We ran DFT-r2SCAN on Ti3PtN (space group Pm-3m, no. 221) (in the Cr3PtN lattice) and found that its mean distance to the nearest neighbour is 2.061 Å and its mean distance from the Ti site to its 2 nearest neighbours is 1.904 Å.

When Cd3Zn2STe4 (space group Cm, no. 8) (under biaxial strain of -3.6% in the (010) plane) is calculated with DFT-r2SCAN (remark: without LO-TO splitting), the top optical phonon is 305 cm⁻¹.

When BaCa3ZnTe5 (space group Cm, no. 8) is calculated with DFT-PBEsol, the energy of formation is -1.31 eV per atom.

We ran DFT-HSE06 on RbAg3Te2 (space group P-3m1, no. 164) and found that its energy of formation is -0.47 eV per atom.

We ran MACE-MPA-0 (machine-learned potential) on CGe2Si5 (space group P3m1, no. 156) ([11-20]–[1-100] shear strain: +0.75%) (remark: without LO-TO splitting) and found that its top optical phonon is 473 cm⁻¹.

When iodine (space group P2/c, no. 13) (under biaxial strain of +1% in the (001) plane) is calculated with rVV10, the lowest optical phonon at the zone centre (negative if imaginary) is 30.70 cm⁻¹.

We ran DFT-PBEsol on CsInTe2 (space group I-4m2) and found that its elastic Debye temperature is 148.2 K.

We ran PET-OMAD-S (machine-learned potential) on CsZnInBr4Cl2 (space group C2, no. 5) and found that its transverse speed of sound in a polycrystal is 1.247 km/s and its elastic Debye temperature is 128.4 K.

When Cd4MgSe2Te3 (space group Imm2, no. 44) is calculated with PET-OMat-S (machine-learned potential), the volume is 33.3 Å³ per atom.

When RbLiS (space group P4/nmm, no. 129) is calculated with GLLB-SC, the hole mass (harmonic mean over directions) is 1.289 m_e.

We ran DFT-HSE06 on Hf2V3Pt (space group R-3m, no. 166) (uniaxially strained by -0.75% along [0001]) and found that its lowest optical phonon at the zone centre (negative if imaginary) is 114.4 cm⁻¹.

We ran PET-MAD-S 1.6 (machine-learned potential) on Ga5PAs4 (space group I-4m2) (-1.6% biaxial strain in the (001) plane) and found that its energy relative to the unstrained cell is 3.987 meV/atom and its mean in-plane stress, positive in tension is -1.823 GPa.

We ran PET-OMAD-S (machine-learned potential) on AgSnF6 (space group P-1) (+1.5% biaxial strain in the (001) plane) and found that its volume is 15.6 Å³ per atom. In experiments on unstrained AgSnF6 (P-1), the volume is 14.73 Å³/atom (diffraction).

When AlInN2 (space group Pmc21) is calculated with vdW-DF3-opt2, the volume is 13.0 Å³ per atom.

We ran MACE-MPA-0 (machine-learned potential) on VCrNi8 (space group P4/m, no. 83) and found that its shear modulus (Hill average) is 92.77 GPa, its Young's modulus (Hill average) is 241.7 GPa, its highest zone-centre vibration of the computed cell is 246.9 cm⁻¹, its energy of mixing from VNi4 and CrNi4 in the I4/m structure is -3.501 meV/atom, its Poisson's ratio (Hill average) is 0.303 and its longitudinal speed of sound in a polycrystal is 6.200 km/s.

When Ir5Al4Ge (space group P4/mmm, no. 123) (uniaxially strained by +1% along [110]) is calculated with DFT-PBEsol (remark: doubtful: the k-mesh, or the interpolation on it, may be too coarse), the energy relative to the unstrained cell is 0.698 meV/atom.